DFT results

As measured, InTe (I4/mcm) has a band gap of 0.22 eV (polycrystal, optical absorption). Within HSE06@PBE, InTe (space group No. 160) is found to have a computed minimum direct energy gap of 0.719 eV.